DFT results

compound, space group, case, method, remark, result, experiment
Ni7Si, Fm-3m, "Al substituting for Si, 1 in 4", GGA-PBEsol, -, unit-cell parameter a 6.938 Å; mean dopant–neighbour distance over the 12 closest atoms 2.480 Å; change in average atomic volume 0.639 %, -
Ta3Nb3Pt2, R32, "(10-10) slab, slab thickness = 4.2 Å", HSE, doubtful: it includes the strain energy of another functional's geometry, surface energy per unit area 2.80 J/m^2, -
LaCoGeN, P4/nmm, -, GGA-PBEsol, -, DOS near EF (about ±0.4 eV) 0.501 states/eV per atom, -
Ba3Nb2S7, I4/mmm, "niobium-site tantalum, sublattice concentration 1/4", AM05, -, DOS near EF (about ±0.4 eV) 0.266 states/eV per atom, -
Si2Te3, -, "neutral silicon-on-tellurium antisite defect in a sheet, Si-rich limit, 30-atom supercell", HSE, doubtful: it includes the strain energy of another functional's geometry, formation enthalpy 1.65 eV, -
Li4ScIn3Te8, C2/m, -, r²SCAN, -, formation energy per atom -0.82 eV per atom, -
Sc4C3, I-43d, "scandium-site lead, sublattice concentration 1/16", r²SCAN, -, total magnetization of the cell 1 Bohr magnetons; maximum local spin moment 0.073 Bohr magnetons, -
Ga4Al2PSb4As, P1, -, PET-OMat-S (machine-learned potential), -, longitudinal wave speed cL in a polycrystal 4.446 km/s; S-wave velocity of the polycrystalline material 2.598 km/s; Debye temperature (elastic) 284.9 K, -
Co2ZnAl3, P4/mmm, -, r2SCAN+rVV10, -, total magnetic moment per atom 0.20 μ_B/atom, -
Ag2CdSnS2Se2, P1, -, r²SCAN, -, mean atomic volume 26.2 Å³/atom, -
Ta2RuFe3, P63/mmc, "(10-10) surface, 8.2 Å film", HSE12, -, calculated bandgap 0.00 eV, -
Zn3S2Te, Imm2, "(100) slab, slab thickness = 9.9 Å", r2SCAN+SOC, -, electron affinity 3.30 eV, -
TiFeIrIn, F-43m, -, optB86b-vdW, -, DOS near EF (about ±0.4 eV) 0.459 states/eV per atom, -
Mg2La8In, C2/m, "(001) slab, slab thickness = 22.8 Å", r2SCAN+SOC, doubtful: it includes the strain energy of another functional's geometry, surface energy per unit area 0.92 J/m^2, -
C40 TaSi2, P6422, "tantalum-site gold, x_Au = 5.56%", rev-vdW-DF2, -, DOS near EF (about ±0.4 eV) 0.305 states/eV per atom, -
Lu2Cu2In, P4/mbm, "(100) slab, slab thickness = 3.6 Å", r2SCAN+D3(BJ)-ATM, doubtful: it includes the strain energy of another functional's geometry, surface energy per unit area 1.59 J/m^2, -
alpha-Li2IrO3, C2/m, -, r²SCAN, -, unit-cell parameter a 5.273 Å; b-axis lattice constant 8.406 Å; lattice parameter c 5.161 Å; volumetric mass density 7.871 g/cc; mean nearest-neighbour distance 2.003 Å; β (conventional cell) 110.4 °, "a = 5.17, b = 8.937, c = 5.123 Å (powder XRD, on the paper's own axes)"
Ga4Al4TeSe7, P3m1, "gallium-site zinc (site 2 of 4), sublattice concentration 1/16", r2SCAN+D3(BJ), "doubtful: the moment doesn't fit the electron count, so bands are partly filled on this k-mesh", total magnetization of the cell 0.775 Bohr magnetons; maximum local spin moment 0.064 Bohr magnetons, -
CdZn4S4Se, I-4m2, "selenium-site bromine, sublattice concentration 1/5", DFT-LDA, doubtful: it includes the strain energy of another functional's geometry, substitutional energy 0.96 eV, -
Mg2GeSiO6, P21/c, "(010) slab, slab thickness = 10.1 Å", GGA-PBEsol, -, electron affinity 3.70 eV, -
PdCu2Zn3, P4/mmm, -, GGA-PBEsol, -, mean atomic volume 12.8 Å³/atom, -
delafossite YCuO2, R-3m, "copper-site lithium, sublattice concentration 1/13", r²SCAN, -, unit-cell parameter a 3.527 Å; lattice parameter c 17.03 Å; mean dopant–neighbour distance over the 2 closest atoms 1.812 Å; change in average atomic volume -0.102 %, -
HfTaNb, P3m1, "neutral niobium vacancy, 27-atom supercell, elemental reference states", HSE, doubtful: it includes the strain energy of another functional's geometry, formation enthalpy 2.25 eV, -
HfSTe, P21/m, "two-dimensional (2D) nanosheet, 2 monolayers", rev-vdW-DF2, -, DOS near EF (about ±0.2 eV) 0.131 states/eV per atom, -